According to PET-OMat-S (machine-learned potential), umangite (Cu3Se2) ((001)-plane biaxial strain: +2.25%) has a volume of 18.0 A^3/atom. In experiments on unstrained Cu3Se2 (P-421m), the volume is 17.54 Å³/atom (diffraction). At the r²SCAN level, a sheet of MoSe2 shows an E_vac − E_VBM of 5.51 eV. At the Buckingham (force field) level, TiO2(B) (C2/m) (+3.6% uniaxial strain along [010]) shows a volume of 12.2 A^3/atom. In experiments on unstrained TiO2 (P42/mnm), the volume is 10.41 Å³/atom (diffraction). At the DFT-LDA level, wurtzite AlSb (P63mc) shows a calculated band gap Eg of 1.05 eV. Experiment gives AlSb (F-43m) a band gap of 1.6 eV. At the PET-MAD-S 1.6 (machine-learned potential) level, ZnGeN2 (P3m1) shows a volume of 11.5 A^3/atom. In experiments on ZnGeN2 (Pna21), the volume is 11.40 Å³/atom (diffraction). According to GGA-PBEsol, cinnabar-type CdTe (using the HgTe cell parameters) has an average distance from each atom to its closest neighbor of 2.800 angstrom and an average distance from the Cd site to its 2 nearest neighbors of 2.800 angstrom. At the LDA+SOC level, ordered AlP0.75As0.25 (P-4m2) shows a calculated minimum direct energy gap of 1.348 eV. According to SevenNet-l3i5 (machine-learned potential), MgHfTa2O8 (C2) (uniaxial [001] strain of +1%) has a strain energy per atom of 0.998 meV/atom and a uniaxial stress (tension positive) of 2.834 GPa.